First-principles data

* wurtzite HgTe (space group P6₃mc), on the lattice of CdTe: PET-MAD-S 1.6 (machine-learned potential) (remark: without LO-TO splitting) ω_max(Γ) 142 cm-1; vs experimental value: HgTe (zinc blende, F-43m): highest zone-centre phonon 116 cm⁻¹ (film, 1.5 K, resonant Raman scattering)